DFT results

Crystal  Symmetry  System  Functional  Remark  Result  expt.
MgMo₂Se₄  Fd3̄m, #227  -  HSE06  not the ground state  largest single-site spin moment (m_max) 2.501 μ_B  -
CaCoMnGe2  I-4m2  -  mBEEF  doubtful: the run may have ended in a false, metastable or unconverged electronic or spin state  largest single-site spin moment (m_max) 3.539 μ_B  -
BaNiO₄Sr₂  C2/c, #15  pressurized to 7.5 GPa  rev-vdW-DF2  -  largest single-site spin moment (m_max) 1.238 μ_B  -
F₆SrV  R3̄m, #166  -  revTPSS  -  largest single-site spin moment (m_max) 0.922 μ_B  -
Cl₃FRb₂V  Immm, #71  +0.8% uniaxial strain parallel to [001]  PBEsol  not the ground state  largest single-site spin moment (m_max) 2.315 μ_B; strain-induced change in total energy 0.219 meV/atom; stress along the uniaxial loading direction (positive for tension) 0.353 GPa  -
Ba2SrMn2O8  R-3m  -1.5% biaxial strain in the (0001) plane  r2SCAN  -  largest single-site spin moment (m_max) 1.536 μ_B; strain-induced change in total energy 2.956 meV/atom; average in-plane stress (σxx + σyy)/2 (tensile > 0) -2.136 GPa  -
C₂CuN₂Se₂  P1̄, #2  -  LDA+U  -  largest single-site spin moment (m_max) 0.431 μ_B  -
Li₃O₄U  I4/mmm, #139  +3% axial strain along [100] at fixed cross-section  PBEsol+SOC  -  largest single-site spin moment (m_max) 0.891 μ_B; largest orbital moment magnitude on any atom 1.185 μ_B  -
HfMnN₂  P3m1, #156  keeping the ZnHfN₂ lattice  HISS  -  largest single-site spin moment (m_max) 4.091 μ_B  -
AlFeO3  Amm2  -  HSE06  not the ground state  largest single-site spin moment (m_max) 4.007 μ_B  -
CuGeF6  P-1  -  LDA  -  largest single-site spin moment (m_max) 0.739 μ_B  -
Bi₂EuNa₃S₆  C2/m, #12  -  HSE12s  -  largest single-site spin moment (m_max) 5.938 μ_B  -
CoO₆Pt₃  Cmmm, #65  pressurized to 8 GPa  LDA+U  not the ground state  largest single-site spin moment (m_max) 2.690 μ_B  -
CrGa₂S₄  P3̄m1, #164  +0.75% (0001) biaxial strain  HSE06  -  largest single-site spin moment (m_max) 3.691 μ_B  -
Mn₃S₂Te₂Zn  Pm, #6  sheared by +1.2% between the [001] and [010] axes  revPBE0  -  largest single-site spin moment (m_max) 4.512 μ_B  -
2H-vanadium ditelluride  -  -  HSEsol  -  largest single-site spin moment (m_max) 1.473 μ_B  -
Cu2SnSiO6  Pmm2  -  PBEsol  not the ground state; doubtful: it relaxed to a cell whose proportions differ from the given one's by over 8%  largest single-site spin moment (m_max) 0.608 μ_B  -
NaRuF6  R-3  +1% biaxial strain in the (0001) plane, other dimensions held  PBEsol  doubtful: it relaxed to a cell whose proportions differ from the given one's by over 8%  largest single-site spin moment (m_max) 1.722 μ_B; strain-induced change in total energy 0.064 meV/atom; average in-plane stress (σxx + σyy)/2 (tensile > 0) 0.090 GPa  -
C₅CrSi₃Ti  P3m1, #156  -  LDA  -  largest single-site spin moment (m_max) 1.779 μ_B  -
CdNiC2O6  R-3  +2% biaxial strain in the (0001) plane, other dimensions held  HSE06  -  largest single-site spin moment (m_max) 1.789 μ_B; average in-plane stress (σxx + σyy)/2 (tensile > 0) 6.047 GPa  -
Ba2Er2O5  C2/m  +0.75% biaxial strain in the (010) plane  r²SCANh  -  largest single-site spin moment (m_max) 2.962 μ_B  -
CdF₆Rh  R3̄, #148  keeping the HgRhF₆ lattice  HISS  -  largest single-site spin moment (m_max) 0.721 μ_B  -
wolframite-type nickel molybdate  -  +2% biaxial strain parallel to (010), zero out-of-plane strain  optB88-vdW  not the ground state  largest single-site spin moment (m_max) 1.538 μ_B  unstrained NiMoO4 (C2/m): ordered moment 1.62 μB (for Ni, 1.5 K, neutron powder diffraction)
Cr₃S₃Se₃V  P1, #1  -  HSE06  not the ground state  largest single-site spin moment (m_max) 3.145 μ_B  -
BaIr  R3̄m, #166  pressurized to 2 GPa  r2SCAN  -  largest single-site spin moment (m_max) 0.540 μ_B  -
F₆LiRu  P312, #149  -  PBEsol+SOC  -  largest single-site spin moment (m_max) 2.041 μ_B; largest orbital moment magnitude on any atom 0.040 μ_B  -
CuNbO₆V  P1, #1  -  M05  -  largest single-site spin moment (m_max) 0.695 μ_B  -
CdMnTe₂  Pmm2, #25  -  r²SCAN+rVV10  not the ground state  largest single-site spin moment (m_max) 4.590 μ_B  -
AlBa₂O₆Ru  Fm3̄m, #225  sheared by +1.5% between the [110] and [001] axes  v2-sregTM  not the ground state  largest single-site spin moment (m_max) 1.828 μ_B  -
BiCrF6  R-3  -  PBEsol+SOC  -  largest single-site spin moment (m_max) 2.784 μ_B; largest orbital moment magnitude on any atom 0.056 μ_B  -
Br₂O₂SmY  Imma, #74  +0.5% (001) biaxial strain  rVV10  -  largest single-site spin moment (m_max) 4.952 μ_B  -
MgMnO₂  P4/mmm, #123  -  r²SCAN+rVV10  not the ground state  largest single-site spin moment (m_max) 4.371 μ_B  -